According to WC, GeSiO4 in Cmmm (at 4 GPa) has a calculated band gap E_g of 3.07 eV.
At the HSE12 level, AgK2I2Br in Immm shows a calculated band gap E_g of 3.68 eV.
According to HSE, Ga3As2Sb in P3m1 (lattice parameters set to Al3As2Sb values) has a calculated band gap E_g of 0.25 eV.
According to HISS, SiC3N4 in Pm has a calculated band gap E_g of 3.34 eV.
According to HSE06+D3(BJ), PbSn5As6 in Cm (lattice parameters set to Sn5GeAs6 values) has a calculated band gap E_g of 0.33 eV.
According to WC, NaK2SbS2Se2 in Fmm2 has a calculated band gap E_g of 1.60 eV.
At the HSE level, AlZnPS in R3m shows a calculated band gap E_g of 3.00 eV.
According to HSE, ZnO (zinc monoxide) in P3m1 ((0001) plane strained biaxially by +1.2%) has a calculated band gap E_g of 2.40 eV. When unstrained ZnO (hexagonal) is measured, the band gap is 3.2 eV (300 K, direct).
At the HSE level, Sb2O5 (antimonic oxide) in Fdd2 ((001) plane strained biaxially by -1%) shows a calculated band gap E_g of 2.85 eV. As measured, Sb2O5 (phase not stated) has a band gap of 3.0 eV (anodic passive film on the metal).
At the HSE level, L12 TiPd3 in Pm-3m (-0.75% biaxial strain in the (111) plane) shows a calculated band gap E_g of 0.00 eV.
At the HSE12s level, PdRhO2 in R-3m shows a calculated band gap E_g of 0.00 eV. In the lab, it shows a band gap of 0 eV (metallic, no gap).
According to HSE, Ge2SSe3 in P-3m1 (remark: doubtful) has a calculated band gap E_g of 0.35 eV.
According to MN15, Ga5As4Sb in Imm2 has a calculated band gap E_g of 2.16 eV.
According to HSE, PbZnP2 in I-42d ((001) plane strained biaxially by +2%) has a calculated band gap E_g of 0.41 eV.
At the GW (G₀W₀@PBE) level, SrBaRbO6Br in R3m (lattice parameters set to RbBaSrO6I values) shows a calculated band gap E_g of 2.99 eV.
According to HSEsol, Ca2V2O7 (calcium pyrovanadate) in P-1 ((001) plane strained biaxially by +2%) has a calculated band gap E_g of 4.43 eV. In experiments on unstrained Ca2V2O7 (P-1), the band gap is 2.67 eV (powder, UV-visible absorption edge).
At the r²SCAN level, RuTi3CN3 in P4mm (lattice parameters set to Ti3NbCN3 values) shows a calculated band gap E_g of 0.00 eV.
According to LDA (VWN), Ir2CuZn in C2/m has a calculated band gap E_g of 0.00 eV.
According to LDA, Ga5InSb6 in R3 ((0001) plane strained biaxially by +2%) has a calculated band gap E_g of 0.00 eV.
At the HSE level, AgY3O6 in P2/m shows a calculated band gap E_g of 2.39 eV.
According to HSE, Cu3Ti3SiGe2 in P-62m has a calculated band gap E_g of 0.00 eV.
At the mTASK level, Al3ScN4 in Amm2 (at 8 GPa) shows a calculated band gap E_g of 4.22 eV.
According to HSE, CdCu2GeS2Te2 in Fmm2 (lattice parameters set to Cu2CdSnS2Te2 values) has a calculated band gap E_g of 0.60 eV.
According to r²SCAN, BiTaLi2O6 in R3 has a calculated band gap E_g of 2.12 eV.